DFT (r2SCAN) run on tetragonal intermetallic SrLa₂Au₃ (P4/mmm) finished: formation energy = -0.83 eV per atom
r²SCAN+rVV10 run on triclinic C₁₄H₁₄F₃NO₃ (P-1) finished: formation energy = -0.41 eV per atom
DFT (r2SCAN) run on monoclinic intermetallic Ca₄Mg₃Zn₂ (C2/m) finished: formation energy = -0.12 eV per atom
DFT (r2SCAN) run on cubic intermetallic LaNi₄In (F-43m) finished: formation energy = -0.26 eV per atom
DFT (r2SCAN) run on hexagonal Nb₄ZnC₂Sb (P-6m2) finished: formation energy = -0.42 eV per atom
DFT (r2SCAN) run on tetragonal Sr₂Pt₄InAs₃ (strontium platinum indium arsenide) (P-4m2) finished: formation energy = -0.81 eV per atom
DFT (r2SCAN) run on cubic rhenium trioxide finished: formation energy = -1.76 eV per atom [experiment: formation enthalpy = -588.6 kJ/mol (Knudsen effusion with mass spectrometry)]
r²SCAN+U+rVV10 run on monoclinic PbMgMn₂Cl₈ (lead magnesium manganese chloride) (P2/m) finished: formation energy = -1.65 eV per atom
DFT (r2SCAN) run on triclinic KScHBP₂O₉ (P-1) finished: formation energy = -2.65 eV per atom
DFT (r2SCAN) run on triclinic intermetallic Mg₄IrSn (P-1) finished: formation energy = -0.25 eV per atom
DFT (r2SCAN) run on orthorhombic intermetallic Ca₄AlSn₈ (Pmm2) finished: formation energy = -0.39 eV per atom
DFT (r2SCAN) run on orthorhombic intermetallic NbRuRhPt (Pmmm) finished: formation energy = -0.55 eV per atom
DFT (r2SCAN) run on SrPdCuSb2 (P4/nmm) finished: formation energy = -0.67 eV per atom
r²SCAN+rVV10 run on orthorhombic CsHgScTe₃ (cesium mercury scandium telluride) (Cmcm) finished: formation energy = -1.05 eV per atom
DFT (r2SCAN) run on monoclinic SrAg₂F₄ (strontium silver fluoride) (C2/m) finished: formation energy = -2.35 eV per atom
DFT (r2SCAN) run on orthorhombic Li₄CuNBr₂ (Immm) finished: formation energy = -1.04 eV per atom
r²SCAN+U run on K5UBr8 (I-4) finished: formation energy = -1.94 eV per atom
DFT (r2SCAN) run on rhombohedral intermetallic Ca₂Pd₅Zn₁₂ (R-3m) finished: formation energy = -0.41 eV per atom
DFT (r2SCAN) run on tetragonal La₂NbPt₃Si₄ (lanthanum niobium platinum silicide) (P-4m2) finished: formation energy = -1.07 eV per atom
DFT (r2SCAN) run on Sc3Co2Ga9 (Immm) finished: formation energy = -0.48 eV per atom
DFT (r2SCAN) run on Pd2Si (P4/nmm) finished: formation energy = -0.62 eV per atom [experiment: Pd2Si (P-62m): formation enthalpy = -240 kJ/mol (298 K)]
DFT (r2SCAN) run on Sr2PdZn7 (P-4m2) finished: formation energy = -0.31 eV per atom
DFT (r2SCAN) run on SrIn6Sn2 (P4/mmm) finished: formation energy = -0.15 eV per atom
DFT (r2SCAN) run on Cs3RbOs2O8 (P-3m1) finished: formation energy = -1.52 eV per atom